Crystal & Space group & System & Functional & Remark & Result & observed \\
\hline
BeSe2 & Pa-3 & - & LDA & doubtful & mean high-frequency relative permittivity 13.13; direction-averaged n(0) 3.624 & - \\
LaCuGa2Al4 & P4/mmm & same cell size and shape as LaAuGa2Al4 & r2SCAN+SOC & - & DOS within ~0.2 eV of E_F 0.237 states/eV per atom & - \\
Na2BeGeSeS3 & P1 & - & PBEsol & - & average electron effective mass 2.08 mₑ & - \\
CaTe2 & I4/mcm & - & LDA & - & mean atomic volume 29 Å³ per atom & - \\
CaAg2Se4 & I41/a & - & PET-OMAD-S (machine-learned potential) & - & mean atomic volume 24 Å³ per atom & - \\
zinc-blende GaN & - & ε_biax = +2.4% in the (110) plane & GFN1-xTB (tight binding) & - & mean atomic volume 13 Å³ per atom & unstrained GaN (P63mc): volume = 11.52 Å³/atom (diffraction) \\
Ti3Mn & Immm & - & HSE06 & - & calculated energy band gap 0.0 eV & - \\
SrCa2Ga & P4mm & - & PET-OMAD-S (machine-learned potential) & - & mean atomic volume 34 Å³ per atom & - \\
ordered In0.5Ga0.5S & P21/m & ε_biax = +1.6% in the (010) plane & PBEsol & without LO-TO splitting & highest phonon wavenumber at q = 0 (without LO–TO splitting) 409 cm⁻¹ & - \\
monoclinic Cu2GeS3 & Cc & - & HSE06 & - & calculated smallest valence-to-conduction band gap at the same k-point 1.346 eV & band gap = 1.65 eV (powder, 295 K, quantum-efficiency edge) \\
ordered Hg0.5Zn0.5Se0.75Te0.25 & C2 & - & r2SCAN & - & incompressibility 53 GPa & - \\
Ga3ScO6 & R-3 & - & r2SCAN+D3(BJ) & - & lowest optical phonon frequency at Γ (imaginary shown as negative) 74.12 cm⁻¹; mean high-frequency relative permittivity 4.197; direction-averaged n(0) 2.049; n_e − n_o -0.030 & - \\
VMnGa & I4mm & - & PBEsol & - & Debye temperature from elastic constants 496.3 K & - \\
WPt & Pmma & - & EAM (force field) & without LO-TO splitting & highest phonon wavenumber at q = 0 (without LO–TO splitting) 150 cm⁻¹ & - \\
ordered In0.5Al0.5N & P3m1 & under 4 GPa pressure & PBEsol & without LO-TO splitting & highest phonon wavenumber at q = 0 (without LO–TO splitting) 731 cm⁻¹ & - \\
NbN & I41md & +2.4% biaxial strain in the (001) plane & PBEsol & - & lowest optical phonon frequency at Γ (imaginary shown as negative) 212.8 cm⁻¹ & - \\
La2Pd2PSbO2 & P4mm & - & r2SCAN & - & ΔH_f -2.1 eV/atom & - \\
Cd2HgZn3Te6 & P3m1 & - & MACE-MPA-0 (machine-learned potential) & - & ΔH_f -0.4 eV/atom & - \\
Mn5Al & P4/mmm & - & r2SCAN & doubtful & DOS within ~0.2 eV of E_F 0.454 states/eV per atom; near-E_F spin polarization 63.77 %; max. atomic spin moment m_s 3.720 μ_B & - \\
YScIn2N4 & C2/m & - & HSE06 & - & calculated energy band gap 3.0 eV & - \\
CdZnGeO4 & Pmc21 & - & HSE06 & doubtful: it relaxed to a cell whose proportions differ from the given one's by over 8% & calculated smallest valence-to-conduction band gap at the same k-point 2.083 eV; orientationally averaged effective hole mass (harmonic average) 1.925 mₑ & - \\
CaAu2Si & R-3m & - & r2SCAN & - & basal-plane ρλ 8.394 10⁻¹⁶ Ω m²; ρλ product along [001] 55.68 10⁻¹⁶ Ω m² & - \\
Co3Pt3Ni2 & Fmmm & - & r2SCAN & - & magnetic moment 1.1 Bohr magnetons per atom & - \\
CaIn2P2 & R-3m & - & PET-OMat-S+D3(BJ) (machine-learned potential) & - & lattice thermal conductivity (κ_xx + κ_yy + κ_zz)/3 at room temperature 7.776 W/(m K); κ_ph(300 K) perpendicular to the c axis 8.090 W/(m K); lattice contribution to the c-axis thermal conductivity at room temperature 7.148 W/(m K); Tr(κ_L)/3 at room temperature with zero isotopic mass variance 7.801 W/(m K) & - \\
Ge6SSeTe4 & P3m1 & -3% biaxial strain in the (0001) plane & r2SCAN+rVV10 & - & lowest optical phonon frequency at Γ (imaginary shown as negative) 32.09 cm⁻¹ & - \\
Sr3Y2O6 & I4/mmm & - & r2SCAN+D3(BJ)-ATM & doubtful: it includes the strain energy of another functional's geometry & ΔH_f -3.3 eV/atom & - \\
Hf2ZrS4Te2 & P3m1 & under 2 GPa pressure & SCAN+rVV10 & - & mean atomic volume 24 Å³ per atom & - \\
ordered Ga0.25Sc0.25In0.5N & Cm & - & RPA@r2SCAN & - & ΔH_f -0.4 eV/atom & - \\
Ba2LaPdO6 & Fm-3m & - & r2SCAN & - & density 6.520 g/cc; mean NN distance 2.215 angstrom; unit-cell parameter a 8.561 angstrom; mean bond length between the La site and its 6 nearest neighbours 2.313 angstrom & - \\
TaVSi2As2 & P4mm & - & vdW-DF3-opt1 & - & mean atomic volume 15 Å³ per atom & - \\
PbCd3Se3S & Cm & - & LAK & doubtful & orientationally averaged effective hole mass (harmonic average) 1.096 mₑ & - \\
CdTiTeO6 & P312 & - & PBEsol & - & stiffness matrix element C33 132.7 GPa; stiffness matrix element C44 33.95 GPa; isotropic Poisson ratio (VRH) 0.330; aggregate compressional wave velocity V_P 5.670 km/s; S-wave velocity of the polycrystalline material 2.855 km/s; Debye temperature from elastic constants 413.1 K & - \\